- NaLaZr2O6 (I-42m): DFT-PBE volume per atom 13.8 Å^3/atom
- RuNiSi4 (#166): PET-OMat-S (machine-learned potential) volume per atom 14.3 Å^3/atom
- Nb2Cr2CN (#99), -3% uniaxial strain along [100]: DFT-PBEsol volume per atom 10.9 Å^3/atom
- BN (#187): DFT (LDA) volume per atom 5.7 Å^3/atom; vs experiment: BN (F-43m): volume = 5.91 Å³/atom (diffraction)
- MgGeSi2N4 (#82): DFT (LDA) ΔE_f -0.94 eV/atom
- Ga4In2N3Sb3 (Cm): DFT (r2SCAN) In-site bond distance averaged over the first neighbor shell 2.189 Å
- NaCl-type CuBr: DFT (r2SCAN) hole effective mass m_h* harmonically averaged over directions 0.700 m₀, polycrystalline shear modulus in the Voigt-Reuss-Hill approximation 14.26 GPa, Young's modulus (Voigt–Reuss–Hill average) 39.62 GPa, elastic stiffness constant C11 75.78 GPa, elastic stiffness constant C12 51.28 GPa; vs experiment: CuBr (F-43m): hole mass = 1.4 m_e (weighted average)
- Li4PCl (#166): PET-OMat-S (machine-learned potential) ΔE_f -1.03 eV/atom
- Ba2TiSnO6 (P4/mmm): DFT-PBE volume per atom 13.8 Å^3/atom
- VCuI2F (C2/m), at 1.5 GPa: DFT-PBEsol d_max from V to its first coordination shell 1.971 Å, relative volume change -3.300 %
- GaCl2 (Pnna): DFT-PBEsol lattice parameter a 7.080 Å, cell length b 9.462 Å, unit-cell parameter c 9.496 Å, density ρ 2.937 g cm⁻³, mean nearest-neighbour (NN) spacing 2.332 Å, d_min(Cl–first shell) 2.190 Å; vs experiment: a = 7.223, b = 9.721, c = 9.542 Å (diffraction, on the paper's own axes), density = 2.74 g/cm³
- ordered W0.5Mo0.5S2, 2D form, +0.75% biaxial strain in its plane: DFT-PBE theoretical E_g^dir 1.655 eV
- ZnNb2Se6 (#136), at 8 GPa: DFT-PBE lattice parameter a 6.009 Å, unit-cell parameter c 10.85 Å, density ρ 6.147 g cm⁻³, mean nearest-neighbour (NN) spacing 2.480 Å, d_min(Zn–first shell) 2.420 Å, d_max from Zn to its first coordination shell 2.554 Å
- HfTa2C3 (#71), +2.25% biaxial strain in the (001) plane: DFT-PBEsol d_max from Ta to its first coordination shell 2.295 Å, (001) out-of-plane strain -1.233 %
- Cr3Si (#225): DFT (r2SCAN) (remark: doubtful: it includes the strain energy of another functional's geometry) ΔE_f -0.08 eV/atom; vs experiment: Cr3Si (Pm-3n): formation enthalpy = -30 kcal/mol (298 K)
- YLuTa2O8 (#5), +2.4% biaxial strain in the (001) plane: DFT (r2SCAN) hole effective mass m_h* harmonically averaged over directions 1.845 m₀, elastic strain energy 9.336 meV per atom, mean in-plane stress (negative in compression) 5.071 GPa
- SnS2, 2D form, +1.5% biaxial strain in its plane: PET-OMat-S+D3(BJ) (machine-learned potential) elastic strain energy 4.714 meV per atom, avg. in-plane σ_2D (tension > 0) 1.260 N/m
- SnPbSi2O8 (#47): MACE-MPA-0 (machine-learned potential) polycrystalline shear modulus in the Voigt-Reuss-Hill approximation 86.91 GPa, Young's modulus (Voigt–Reuss–Hill average) 225.4 GPa
- HAlO2, 2D form: revPBE hole effective mass m_h* harmonically averaged over directions 0.787 m₀
- andalusite (Al2SiO5), +4.5% uniaxial strain along [001]: DFT-PBEsol elastic strain energy 17.14 meV per atom, uniaxial normal stress (compression negative) 11.32 GPa
- ZrNbN2 (#187), +2.4% uniaxial strain along [11-20]: DFT (LDA) theoretical band gap E_g 0.00 eV
- Mn2SbBr (P3m1): TPSS theoretical band gap E_g 0.00 eV
- RuSi2 (#225), on the lattice of NiSi2: PET-MAD-S 1.6 (machine-learned potential) (remark: without LO-TO splitting) highest phonon wavenumber at q = 0 (without LO–TO splitting) 370 cm^-1
- Pb2Zn3S4Se (#160): PET-OMAD-S (machine-learned potential) volume per atom 24.6 Å^3/atom